Computed values

## L10 FePt in P4/mmm
r²SCAN results
cell volume per atom: 13.9 Å³/atom
experiment: volume = 13.80 Å³/atom (diffraction)

## MoSnW in I4/mmm, at 1.5 GPa
GGA-PBEsol results
N(E) within ~0.2 eV of E_F: 0.334 states/eV per atom

## Co2GeRuSi2 in P4mm
HISS results
calculated band gap: 0.00 eV

## As4Ga4HgSe in R3m
HSE results
calculated band gap: 0.94 eV

## Ca4PdZn in P4/mmm
optB88-vdW results
N(E) within ~0.2 eV of E_F: 0.699 states/eV per atom

## AgGaRu in Pmmm
r²SCAN results
cell volume per atom: 18.1 Å³/atom

## Ga2V2Y in I4/mmm, at 20 GPa
GAM results
cell volume per atom: 15.4 Å³/atom

## MoZr4 in I4/m
mBEEF results
N(E) within ~0.2 eV of E_F: 1.200 states/eV per atom

## Ga2LaPd2Y in P-3m1, on the lattice of LaScPd2Ga2
DFT-LDA results
N(E) within ~0.2 eV of E_F: 0.688 states/eV per atom

## MoRuTi2 in Fm-3m
mBEEF results
formation energy from the elements: -0.44 eV atom⁻¹

## MoRu in P4/nmm
r²SCAN results
N(E) within ~0.2 eV of E_F: 1.026 states/eV per atom
average v_F: 3.583 10⁵ m/s
intraband plasma frequency ω_p (isotropic average): 5.736 eV
bare in-plane plasma frequency ω_p,ab: 6.459 eV
ρ_0λ averaged over transport directions: 7.151 10⁻¹⁶ Ω m²
resistivity–mean free path product in the basal plane: 5.774 10⁻¹⁶ Ω m²

## BeSe2 in C2/m
GGA-PBEsol results
crystal density: 4.998 g/cm³
nearest-neighbor distance averaged over all atoms: 2.395 angstrom
length of lattice vector a: 6.195 angstrom
b: 3.739 angstrom
c: 5.214 angstrom
lattice angle β of the conventional cell: 113.3 degrees